DFT results

PET-OMAD-S (machine-learned potential) gives As2 Ba1 Mg2 (Fddd) (remark: without LO-TO splitting) a highest Γ-point phonon frequency of 309 cm^-1.
DFT (PBEsol) gives ordered AgBr0.2I0.8 (I4/mmm) (+2% (110) biaxial strain) (remark: without LO-TO splitting) a highest Γ-point phonon frequency of 111 cm^-1.
r2SCAN meta-GGA gives Ga2 In1 P3 (I-4m2) (-2.4% (001) biaxial strain) (remark: without LO-TO splitting) a highest Γ-point phonon frequency of 379 cm^-1.
rVV10 predicts that Br1 Cs1 F3 O1 Ta1 (P1) (remark: without LO-TO splitting) has a highest Γ-point phonon frequency of 585 cm^-1.
MACE-MPA-0 (machine-learned potential) predicts that Ta8Ni3C (P422) (remark: without LO-TO splitting) has a highest Γ-point phonon frequency of 297 cm^-1.
PET-OMat-S+D3(BJ) (machine-learned potential) predicts that In2 S3 Sb2 Se3 (R3m) (+1% (0001) biaxial strain) (remark: without LO-TO splitting) has a highest Γ-point phonon frequency of 260 cm^-1.
r2SCAN meta-GGA gives Ga1 Ni4 Y1 (Cmmm) (at the lattice parameters of YNi4Si) (remark: without LO-TO splitting) a highest Γ-point phonon frequency of 339 cm^-1.
HSE06 hybrid DFT gives Br2 Cl1 In1 Mg1 (P4/mmm) (+3% [110] uniaxial strain, lateral dimensions fixed) (remark: without LO-TO splitting) a highest Γ-point phonon frequency of 303 cm^-1.
DFT (PBEsol) predicts that InAl4P5 (Imm2) (+6.75% shear strain between [100] and [001]) (remark: without LO-TO splitting) has a highest Γ-point phonon frequency of 446 cm^-1.
r2SCAN meta-GGA predicts that Cd1 Pb4 S3 Se2 (I4mm) (remark: without LO-TO splitting) has a highest Γ-point phonon frequency of 221 cm^-1.
As measured, Sn (beta-Sn, body-centred tetragonal, I41/amd) has a highest zone-centre phonon of 125.1 cm⁻¹ (300 K, Raman scattering). r2SCAN meta-GGA predicts that Sn (Cmcm) (remark: without LO-TO splitting) has a highest Γ-point phonon frequency of 205 cm^-1.
DFT (PBEsol) gives As1 Rb1 S2 (Cc) (+2% biaxial strain parallel to (010), zero out-of-plane strain) (remark: without LO-TO splitting) a highest Γ-point phonon frequency of 424 cm^-1.
MACE-MPA-0 (machine-learned potential) gives Bi1 O12 Y6 (R-3) (-1.5% (11-20) biaxial strain) (remark: without LO-TO splitting) a highest Γ-point phonon frequency of 618 cm^-1.
rVV10 gives C4 N6 (Cmce) (remark: without LO-TO splitting) a highest Γ-point phonon frequency of 2260 cm^-1.
DFT (PBEsol) gives Pt3Al (Pm-3m) (-1.6% biaxial strain in the (110) plane) (remark: without LO-TO splitting) a highest Γ-point phonon frequency of 242 cm^-1.
When SiO2 (P42/mnm) is measured, the highest zone-centre phonon is 966.2 cm⁻¹ (Raman). N12 predicts that beta-cristobalite SiO2 (I-42d) (remark: without LO-TO splitting) has a highest Γ-point phonon frequency of 1190 cm^-1.
DFT (PBEsol) gives In2PAs (I-42d) (remark: without LO-TO splitting) a highest Γ-point phonon frequency of 316 cm^-1.
PET-OMat-S (machine-learned potential) gives ordered Sn0.5Ge0.125Si0.375 (R3m) (remark: without LO-TO splitting) a highest Γ-point phonon frequency of 434 cm^-1.
Measurements on Hf1 S2 (P-3m1) at ambient pressure find a highest zone-centre phonon of 338 cm⁻¹ (Raman at room temperature). PET-OMat-S+D3(BJ) (machine-learned potential) predicts that Hf1 S2 (R-3m) (pressurized to 1 GPa) (remark: without LO-TO splitting) has a highest Γ-point phonon frequency of 340 cm^-1.
HSE06 hybrid DFT gives Ca1 Fe1 O3 (Pm-3m) (at the lattice parameters of BaFeO3) (remark: without LO-TO splitting) a highest Γ-point phonon frequency of 459 cm^-1.
HSE06 hybrid DFT gives Heusler Fe2GaV (remark: without LO-TO splitting) a highest Γ-point phonon frequency of 331 cm^-1.
HSE06 hybrid DFT predicts that AlZn3 (R-3m) (-3% biaxial strain in the (0001) plane) (remark: doubtful: it relaxed to a cell whose proportions differ from the given one's by over 8%; without LO-TO splitting) has a highest Γ-point phonon frequency of 263 cm^-1.
r2SCAN meta-GGA gives Cu4 Nb1 Pt1 (F-43m) (+0.8% (110) biaxial strain) (remark: without LO-TO splitting) a highest Γ-point phonon frequency of 374 cm^-1.
DFT (PBEsol) gives K1 Nb1 S2 (P-6m2) (remark: without LO-TO splitting) a highest Γ-point phonon frequency of 413 cm^-1.